Calculated properties

## Al2CoNi [#4]
PET-OMat-S (machine-learned potential) results
volume: 12.2 Å³ per atom

## AgCo [#166]
DFT (PBEsol) results
volume: 13.8 Å³ per atom

## AuCu2Sn [#63]
PET-OMAD-S (machine-learned potential) results
volume: 15.5 Å³ per atom

## O6Sr2TiZr [#225]
DFT (PBEsol) results
volume: 13.0 Å³ per atom

## fcc titanium
PET-OMat-S (machine-learned potential) results
volume: 17.2 Å³ per atom
experiment: Ti (P63/mmc): volume = 17.66 Å³/atom (diffraction)

## Y2SiGeO7 [Cm]
TPSS results
volume: 13.7 Å³ per atom

## As2CoNi [#164]
DFT (PBE) results
volume: 14.1 Å³ per atom

## In4N12Sc7Y [#107]
DFT (r2SCAN) results
volume: 12.1 Å³ per atom

## ilmenite-type cadmium metastannate
DFT (PBE) results
volume: 13.6 Å³ per atom

## AlMg [#166]
EAM (force field) results
volume: 19.2 Å³ per atom

## quartz-type germanium(IV) oxide
SevenNet-0 (machine-learned potential) results
volume: 14.3 Å³ per atom
experiment: volume = 13.53 Å³/atom (diffraction)

## Ba2HfS6Zr [#123]
DFT (PBE) results
volume: 25.4 Å³ per atom

## AlGa2N8Nb3 [#6]
DFT-LDA results
volume: 13.9 Å³ per atom

## NbO5Ta [#8]
DFT (PBEsol) results
remark: doubtful: it relaxed to a cell whose proportions differ from the given one's by over 8%
volume: 16.7 Å³ per atom

## Cu4NaO4 [#164]
MACE-MPA-0 (machine-learned potential) results
volume: 12.5 Å³ per atom

## GeRu4Sn3 [#146]
DFT (PBEsol) results
volume: 16.2 Å³ per atom